Simulation summary

DFT (PBE) predicts that Cu1 F4 K2 (C2/m, #12) has a magnetic moment of 0.14 μB per atom.
DFT (LDA) gives Mn3SnO (R-3m) (on the lattice of Mn3SnC) a magnetic moment of 0.00 μB per atom.
DFT (PBE) predicts that Ag1 Gd1 S2 (R3m, #160) (ε_biax = -3.6% in the (0001) plane) has a magnetic moment of 1.75 μB per atom.
DFT (PBEsol) predicts that CoPt3Ni2Cu6 (Pmm2) (+1.2% biaxial strain in the (100) plane) has a magnetic moment of 0.15 μB per atom.
DFT (PBE) gives MnPbO3 (R3m) (on the lattice of MnSnO3) a magnetic moment of 0.60 μB per atom.
DFT (PBE) predicts that RuAg (P-6m2) (remark: doubtful) has a magnetic moment of 0.49 μB per atom.
As measured, unstrained Co3Sn2S2 (shandite, R-3m) has a saturation moment per atom of 0.12 μB (single crystal, 5 K, VSM hysteresis loop with fit). hybrid DFT (HSE06) predicts that shandite-type Co3Sn2S2 (+1% biaxial strain in (0001), no Poisson relaxation) has a magnetic moment of 0.14 μB per atom.
DFT (r2SCAN) gives C1 Cr1 Hf1 (P3m1, #156) (at the lattice parameters of HfMoC) a magnetic moment of 0.63 μB per atom.
LDA (VWN) predicts that MgVPCl (P4/mmm) (-2.25% biaxial strain in the (001) plane, other dimensions held) has a magnetic moment of 0.00 μB per atom.
DFT (PBE) predicts that L10 IrMn (ε_biax = -1.2% in the (110) plane) has a magnetic moment of 0.00 μB per atom.
PBE+D3(BJ) predicts that Cu1 Mg1 O6 Zn4 (P3m1, #156) has a magnetic moment of 0.04 μB per atom.
Experimentally, MnPt3 (Pm-3m) has a saturation moment per atom of 1.01 μB. optB88-vdW predicts that L12 MnPt3 (Pm-3m, #221) has a magnetic moment of 1.05 μB per atom.
revTPSS predicts that Co1 Ni1 Pd1 (P-6m2, #187) has a magnetic moment of 1.00 μB per atom.
DFT (r2SCAN) gives Al1 Bi2 Fe1 O6 (R3, #146) (at the lattice parameters of ScBi2FeO6) a magnetic moment of 0.50 μB per atom.
LDA (VWN) gives Fe2CoCu (P2/m) a magnetic moment of 1.62 μB per atom.
DFT (r2SCAN) gives F9 Mn1 Na2 Tl3 (Pmc21, #26) a magnetic moment of 0.20 μB per atom.
BLYP predicts that Cd1 Ni1 O2 (R-3m, #166) has a magnetic moment of 0.50 μB per atom.
DFT (PBEsol) predicts that Co3 Cu3 Sn2 (Amm2, #38) (-4.5% biaxial strain in (001), no Poisson relaxation) has a magnetic moment of 0.18 μB per atom.
PW91 gives As2 Mn1 Nb1 (P-3m1, #164) a magnetic moment of 0.54 μB per atom.
revTPSS gives Ag1 Cr2 Te4 (Fd-3m, #227) a magnetic moment of 0.78 μB per atom.
DFT (r2SCAN) predicts that Cd2 O6 Sb1 V1 (Cmc21, #36) has a magnetic moment of 0.00 μB per atom.
revPBE predicts that Al1 O3 V1 (R32, #155) has a magnetic moment of 0.40 μB per atom.
DFT (PBE) predicts that Pt6 Si6 V1 (P6/mmm, #191) (under an applied pressure of 10 GPa) has a magnetic moment of 0.18 μB per atom.
DFT (r2SCAN) gives Ce3 Sn1 (Pm-3m, #221) a magnetic moment of 0.82 μB per atom.
DFT (r2SCAN) gives Cr1 N2 Zr1 (P-3m1, #164) (remark: not the ground state) a magnetic moment of 0.62 μB per atom.
DFT (LDA) gives Fe7 Pt1 (Im-3m, #229) (at the lattice parameters of Fe7Co) (remark: doubtful) a magnetic moment of 1.82 μB per atom.
hybrid DFT (HSE06) gives O4 Ti1 V1 (I41md, #109) a magnetic moment of 0.17 μB per atom.
DFT (r2SCAN) gives Mn3GaP (Pm-3m) (remark: not the ground state) a magnetic moment of 2.24 μB per atom.
DFT (PBEsol) predicts that Ti1 W1 (P4/mmm, #123) (remark: doubtful) has a magnetic moment of 0.07 μB per atom.
DFT (LDA) gives a sheet of TiCl3 a magnetic moment of 0.25 μB per atom.
DFT (LDA) predicts that Cd2 Mn2 Se1 Te3 (Cm, #8) (+4.5% biaxial strain in (001), no Poisson relaxation) has a magnetic moment of 1.25 μB per atom.
LDA+U gives Mn2 P2 S3 Se3 (Cm, #8) (ε_biax = -1.5% in the (001) plane) a magnetic moment of 0.00 μB per atom.